First-principles data

TiWCr2N2 (space group P4mm) by PET-OMat-S (machine-learned potential) → V/N 10.6 Å³ per atom
Sc$_{3}$SiSe$_{2}$ (1 0 0) (space group Immm, #71), slab thickness = 7.6 Å by MS-PBEl (remark: doubtful: it includes the strain energy of another functional's geometry) → surface energy γ 1.12 J/m2
Pb$_{2}$SeTe (space group P2/m, #10) by HSE06 hybrid DFT (remark: doubtful: the cells may differ in a second way, such as a distortion that only some of them made, so their differences needn't come from the stated change) → calculated largest spacing between adjacent energy levels near the Fermi level 0.832 eV; vs observed: PbSe0.5Te0.5 (alloy, Fm-3m): band gap = 0.3 eV (300 K, optical gap)
Rb$_{2}$TeBr$_{6}$ (1 0 1) (space group I4/m, #87), slab thickness = 6.2 Å by DFT (PBEsol) → electron affinity χ 3.92 eV
Hf$_{2}$Si (space group P$\bar{6}$2m, #189) by PET-MAD-S 1.6 (machine-learned potential) → VRH shear modulus G 76.39 GPa, E$_{Hill}$ 191.3 GPa, c$_{11}$ 229.5 GPa, c$_{12}$ 74.03 GPa, c$_{13}$ 94.90 GPa, c$_{33}$ 174.9 GPa
PtCaSb (space group Pnma, #62), substitutional As on the Sb site (AsSb), 25% As substitution by optB86b-vdW → N(E) within ~0.4 eV of E$_{F}$ 0.410 states/eV per atom
In$_{5}$NiLa$_{3}$ (space group P31m, #157), neutral In monovacancy (VIn) (9-fold site), 27-site supercell, all Δμ = 0 relative to the elemental phases by r2SCAN meta-GGA → E$_{form}$ 1.26 eV
AlZnCuBa (space group R3m, #160), neutral H at an interstitial site ($\mathrm{H_{i}}$), 32-site supercell, all Δμ = 0 relative to the elemental phases by MACE-MPA-0 (machine-learned potential) → E$_{form}$ -0.58 eV